Calculated properties

1. Ti2P2As3I3 [Cm], +3% uniaxial strain along [010], other dimensions held: PBE+D3(BJ) density of states within about 0.2 eV of the Fermi level 0.451 states/eV per atom, energy relative to the unstrained cell 4.732 meV/atom, uniaxial stress, positive in tension 2.027 GPa
2. IrNi₂Cu₂Al₅ [Cm], (001) biaxial strain, ε = -1%: DFT-PBE density of states within about 0.2 eV of the Fermi level 0.365 states/eV per atom, energy relative to the unstrained cell 2.449 meV/atom, mean in-plane stress, positive in tension -2.787 GPa
3. Hf₂Ge₂PI [P4mm], at the lattice parameters of Hf₂Si₂PI: DFT (r2SCAN) (remark: doubtful) density of states within about 0.2 eV of the Fermi level 0.175 states/eV per atom
4. ordered Zr₀.₅Hf₀.₅WSi₂ [Pmm2], external pressure of 4 GPa: DFT (LDA) density of states within about 0.2 eV of the Fermi level 0.385 states/eV per atom
5. PbSi₃C₃Sn [P3m1]: DFT (LDA) density of states within about 0.2 eV of the Fermi level 0.218 states/eV per atom
6. Co2Ni2Cu [R3m]: DFT (r2SCAN) density of states within about 0.2 eV of the Fermi level 0.906 states/eV per atom, spin polarisation near the Fermi level -70.47 %, largest spin moment on one atom 1.871 μB
7. PdAuSn₈ [C222], -2.25% biaxial strain in (001), no Poisson relaxation: DFT-PBEsol density of states within about 0.2 eV of the Fermi level 0.349 states/eV per atom, mean in-plane stress, positive in tension -4.209 GPa
8. TaMoSe₄ [P6̄m2], (0001) biaxial strain, ε = -2.25%: DFT (r2SCAN) density of states within about 0.2 eV of the Fermi level 0.412 states/eV per atom
9. cobalt metal (Co) [Fm3̄m]: DFT-PBEsol density of states within about 0.2 eV of the Fermi level 1.142 states/eV per atom, mean Fermi velocity 3.742 10⁵ m/s, spin polarisation near the Fermi level -73.81 %, shear modulus (Hill average) 113.9 GPa, Young's modulus (Hill average) 294.6 GPa, elastic constant C11 326.5 GPa; vs experiment: Young's modulus 199.7 GPa (β (fcc), 298 K), C11 225 GPa (298 K); Co (P63/mmc): shear modulus 76.5 GPa
10. PbSi₄C₂Ge₃ [R3m], (0001) biaxial strain, ε = -2.4%: rev-vdW-DF2 density of states within about 0.2 eV of the Fermi level 0.301 states/eV per atom, energy relative to the unstrained cell 12.59 meV/atom, mean in-plane stress, positive in tension -4.407 GPa
11. Sr₂IrPdO₆ [I4/m], at the lattice parameters of Sr₂IrNiO₆: optB88-vdW density of states within about 0.2 eV of the Fermi level 0.514 states/eV per atom, spin polarisation near the Fermi level -41.83 %, largest spin moment on one atom 0.838 μB
12. gold dioxide (AuO₂) [Fmmm], +3% biaxial strain in (001), no Poisson relaxation: LAK density of states within about 0.2 eV of the Fermi level 0.807 states/eV per atom, mean Fermi velocity 2.443 10⁵ m/s
13. Co₂PdPtNi₂ [P3m1], -0.8% [0001] uniaxial strain: DFT-PBEsol density of states within about 0.2 eV of the Fermi level 1.182 states/eV per atom, spin polarisation near the Fermi level -71.14 %, largest spin moment on one atom 1.859 μB, energy relative to the unstrained cell 0.844 meV/atom, uniaxial stress, positive in tension -2.705 GPa
14. LaY [R3̄m], external pressure of 4 GPa: DFT (LDA) density of states within about 0.2 eV of the Fermi level 1.032 states/eV per atom, enthalpy relative to the P-6m2 structure -62.38 meV/atom
15. Th2Au [I4/mcm]: r2SCAN+rVV10 density of states within about 0.2 eV of the Fermi level 1.125 states/eV per atom
16. K2MoCl3Br3 [R3m]: DFT-PBE density of states within about 0.2 eV of the Fermi level 0.627 states/eV per atom, spin polarisation near the Fermi level 100 %, largest spin moment on one atom 1.681 μB
17. ordered Sb₂S₁.₅Te₁.₅ [Immm]: DFT-PBE density of states within about 0.2 eV of the Fermi level 0.603 states/eV per atom
18. TlGaBi₂ [P4/mmm], external pressure of 1.5 GPa: DFT-PBE (remark: doubtful) density of states within about 0.2 eV of the Fermi level 0.453 states/eV per atom
19. Ti₃Ni₃Ga₂B [Amm2]: DFT (r2SCAN) density of states within about 0.2 eV of the Fermi level 0.710 states/eV per atom
20. ZrNiSi2 [Pmn21], +1.6% biaxial strain in the (001) plane, other dimensions held: DFT-PBE density of states within about 0.2 eV of the Fermi level 0.295 states/eV per atom, energy relative to the unstrained cell 7.888 meV/atom, mean in-plane stress, positive in tension 5.481 GPa
21. PtIrSi₂ [Pmn2₁]: DFT-PBEsol density of states within about 0.2 eV of the Fermi level 0.133 states/eV per atom
22. platinum monosilicide (PtSi) [P2₁3]: WC density of states within about 0.2 eV of the Fermi level 0.239 states/eV per atom
23. In2HfTaSi2 [P-3m1], on the lattice of In2HfZrSi2: DFT (LDA) density of states within about 0.2 eV of the Fermi level 0.636 states/eV per atom
24. Mo₃IrPt₂Si₃ [P3m1]: rSCAN density of states within about 0.2 eV of the Fermi level 0.388 states/eV per atom